Simulation summary

| crystal | symmetry | system | theory | result | measured |
|---|---|---|---|---|---|
| RbAg2SbS4 | P3221 | on the r2SCAN+rVV10 structure | PBE0 | computed band gap 2.38 eV | - |
| orthorhombic lanthanum indate | - | on the r2SCAN structure | DD-RSH-CAM with spin-orbit coupling | computed band gap 5.27 eV | - |
| CsCl-type nitinol | - | on the r2SCAN structure | RPA | crystal cohesive energy 4.76 eV atom⁻¹ | - |
| copper iron selenide | P-42m, no. 111 | - | HSEsol | computed band gap 1.53 eV | - |
| copper thiophosphate | Pmn2<sub>1</sub>, no. 31 | - | revPBE | atomic volume 18.1 Å³/atom | volume 17.52 Å³/atom (diffraction) |
| rocksalt sodium chloride | Fm-3m, no. 225 | - | HSE06 | computed band gap 6.45 eV | band gap 8.8 eV (cubic) |
| dysprosium arsenide | Fm-3m, no. 225 | - | SCAN | E<sub>f</sub> -1.72 eV atom⁻¹ | formation enthalpy -78.1 kcal/mol (NaCl structure) |
| β-lithium gallate | - | - | PBEsol | stiffness matrix element C33 152 GPa; stiffness matrix element C44 49.2 GPa; stiffness matrix element C66 50.2 GPa | - |
| zircon-type yttrium chromate(V) | - | - | LAK | lattice parameter a 7.164 Å; unit-cell parameter c 6.297 Å | a = 7.089, c = 6.281 Å (zircon, 300 K, powder XRD) |
| Ba2B10O17 | P-1 | - | optB88-vdW | E<sub>f</sub> -2.78 eV atom⁻¹ | - |
| Ru<sub>3</sub>Ba<sub>4</sub>O<sub>10</sub> | Cmce, no. 64 | - | HSE06+D3 | E<sub>f</sub> -2.08 eV atom⁻¹ | - |
| gold monoselenide | C2/m, no. 12 | - | HSE06 | lattice parameter a 9.786 Å; unit-cell edge length b 3.685 Å; unit-cell parameter c 6.366 Å; β angle 102.18 degrees | a = 8.363 Å (powder X-ray diffraction, on the paper's own axes) |